First-principles data

| Formula | Symmetry | Method | Volume [Å³ per atom] | expt. |
|---|---|---|---|---|
| cubic C | #227 | PBE | 6 | volume 5.67 Å³/atom (diffraction) |
| tetragonal LaOCl | #129 | r2SCAN+rVV10 | 19 | volume 19.46 Å³/atom (diffraction) |
| Cs2HgSn3Se8 | P212121 | MS2 | 35 | volume 33.20 Å³/atom (293 K, diffraction) |
| tetragonal UB4 | #127 | PET-OMATPES (a learned potential that was trained on r2SCAN), at its own relaxed structure and not DFT's | 10 | volume 9.97 Å³/atom (diffraction) |
| orthorhombic SmBiW2O9 | #62 | B3LYP | 15 | volume 14.09 Å³/atom (293 K, diffraction) |
| monoclinic TiCl4 | #14 | vdW-DF3-opt2 | 28 | volume 29.62 Å³/atom (150 K, diffraction) |
| full-Heusler Ru2TiSn | - | revPBE+D3 | 15 | - |
| L12-ordered Mn3Ir | - | AM05 | 12 | - |
| B19 TiPd | #51 | BLYP | 16 | TiPd (Pm-3m): volume 16.08 Å³/atom (diffraction) |
| rutile CoF2 | - | r2SCAN-L | 12 | volume 11.69 Å³/atom (diffraction) |
| CdFe2O4 spinel ferrite | - | LAK | 12 | - |
| cubic CeN | #225 | HSEsol | 17 | volume 15.73 Å³/atom (diffraction) |